Hf-Zr-Mo compound HfZrMo2 (Fm-3m)
functional: DFT (PBEsol)
⟨vF⟩: 4.456 10⁵ m/s
modulus of rigidity (Hill average): 28.65 GPa
Young's modulus (Voigt–Reuss–Hill average): 81.29 GPa
stiffness matrix element C11: 226.2 GPa
stiffness matrix element C12: 137.2 GPa
stiffness matrix element C44: 21.18 GPa

Li2Sr2PAs (P-6m2)
functional: r2SCAN meta-GGA
average electron effective mass: 0.45 mₑ

IrNiGe (iridium nickel germanide) (P4/nmm)
functional: r2SCAN meta-GGA
mean atomic volume: 13.2 Å3/atom

KGeO6I (P312)
functional: HSE06 hybrid DFT
average electron effective mass: 0.58 mₑ

SOCl2 (P21/m), at 4 GPa
functional: HSE06+D3(BJ)
calculated band gap: 4.14 eV

NiAl4Si (nickel aluminum silicide) (P4/mmm)
functional: DFT (PBEsol)
heat of formation: -0.24 eV atom⁻¹

CsBC (P-6m2)
functional: DFT-LDA
mean atomic volume: 14.2 Å3/atom

Ta2Ru2CN (Pm)
functional: vdW-DF2
mean atomic volume: 13.8 Å3/atom

Ag2HgSiS2Se2 (C2)
functional: HSE06 hybrid DFT
heat of formation: -0.40 eV atom⁻¹

Ag2SiSe2Te (Cmc21)
functional: r2SCAN meta-GGA
remark: without LO-TO splitting
highest optical phonon frequency at Γ: 435 cm^-1

SnPt2S2Te2Se2 (Cm)
functional: r²SCAN+D3(BJ)
volumetric mass density: 7.636 g/cm^3
mean nearest-neighbour distance: 2.511 Å
lattice parameter a: 13.23 Å
lattice constant b: 3.811 Å
unit-cell parameter c: 8.682 Å
angle β between the conventional lattice vectors a and c: 101.7 deg

MoPt2-type WPt2, -1.5% uniaxial strain along [100]
functional: HSE06 hybrid DFT
wavenumber of the lowest-lying optical phonon at the Brillouin zone centre (negative if imaginary): 113.8 cm^-1

Rh-Mn compound RhMn (Pm-3m), on the lattice of RhGa
functional: r²SCAN+SOC
magnetic moment: 2.06 Bohr magnetons per atom

Ta2SiC (P63/mmc)
functional: SevenNet-0 (machine-learned potential)
remark: without LO-TO splitting
highest optical phonon frequency at Γ: 567 cm^-1

SrHfNiAs2 (strontium hafnium nickel arsenide) (I-4m2)
functional: PET-OMat-S (machine-learned potential)
remark: without LO-TO splitting
highest optical phonon frequency at Γ: 238 cm^-1

Hf2WPd (P4/mmm), +4.5% uniaxial strain along [110], other dimensions held
functional: HSE06 hybrid DFT
remark: without LO-TO splitting
highest optical phonon frequency at Γ: 161 cm^-1

SrAgSCl (P4/nmm)
functional: DFT (PBEsol)
remark: without LO-TO splitting
highest optical phonon frequency at Γ: 269 cm^-1

SrCa2SSe2 (Immm), -1.2% biaxial strain in the (001) plane
functional: r2SCAN meta-GGA
static εr: 10.9

Mo3S5Se (P3m1)
functional: GFN1-xTB (tight binding)
remark: doubtful: it relaxed to a cell whose proportions differ from the given one's by over 8%
compression modulus: 51 GPa

Hg2Zn3S2Te3 (R3m), +0.5% biaxial strain in the (10-10) plane
functional: PET-OMat-S (machine-learned potential)
strain energy per atom: 0.282 meV/atom
average in-plane normal stress (+ tensile, − compressive): 0.349 GPa

CaMg5As4 (calcium magnesium arsenide) (P-3m1), -4.5% biaxial strain in the (10-10) plane
functional: HSE12
wavenumber of the lowest-lying optical phonon at the Brillouin zone centre (negative if imaginary): 72.21 cm^-1

hexagonal CrSi2
functional: revTPSS
calculated smallest valence-to-conduction band gap at the same k-point: 0.646 eV
measured: smallest direct gap = 0.67 eV (optical absorption)

InAl5As4Bi2 (P3m1), on the lattice of InAl5As4Sb2
functional: r2SCAN meta-GGA
mean nearest-neighbour distance: 2.522 Å
mean distance between the bismuth site and the 4 closest atoms: 2.698 Å

Ba4SeTe3 (Cmmm)
functional: DFT (PBEsol)
mean atomic volume: 40.1 Å3/atom

rock-salt ZrN (Fm-3m), +0.8% biaxial strain in the (110) plane
functional: DFT (PBEsol)
N(E) within ~0.2 eV of EF: 0.328 states/eV per atom
⟨vF⟩: 10.21 10⁵ m/s
unscreened plasma energy averaged over polarisation directions: 8.806 eV
direction-averaged ρλ: 6.706 10⁻¹⁶ Ω m²
strain energy per atom: 2.250 meV/atom
average in-plane normal stress (+ tensile, − compressive): 3.881 GPa
measured: ZrN (Fm-3m): plasma energy = 8.08 eV (film, Drude-Lorentz fit to a published dielectric function)

Sr2NaO2Br (R-3m)
functional: SevenNet-l3i5 (machine-learned potential)
wavenumber of the lowest-lying optical phonon at the Brillouin zone centre (negative if imaginary): 37.34 cm^-1

Ta2CuPdAl2 (C2/m)
functional: r²SCAN+rVV10
heat of formation: -0.40 eV atom⁻¹

VWB2 (vanadium tungsten boride) (Amm2), at 10 GPa
functional: r²SCAN+rVV10
N(E) within ~0.2 eV of EF: 0.402 states/eV per atom
⟨vF⟩: 5.152 10⁵ m/s

ZnPbF6 (zinc lead fluoride) (R-3), +2% uniaxial strain along [1-100]
functional: HSE06 hybrid DFT
mean atomic volume: 15.4 Å3/atom
measured: unstrained ZnPbF6 (R-3): volume = 13.86 Å³/atom (diffraction)

MnGaSi (manganese gallium silicide) (I4/mmm), -1% biaxial strain in the (001) plane
functional: WC
N(E) within ~0.2 eV of EF: 0.636 states/eV per atom

MgCdS2 (magnesium cadmium sulfide) (R3m), +1.5% biaxial strain in the (0001) plane, other dimensions held
functional: r2SCAN meta-GGA
strain energy per atom: 4.159 meV/atom
average in-plane normal stress (+ tensile, − compressive): 1.986 GPa

Hf-Ru-Rh-Al compound HfRuRhAl (F-43m)
functional: DFT (PBEsol)
VRH Poisson's ratio: 0.278
polycrystalline longitudinal sound velocity: 5.675 km s⁻¹
isotropic aggregate VS: 3.146 km s⁻¹
Debye temperature from elastic constants: 424.0 K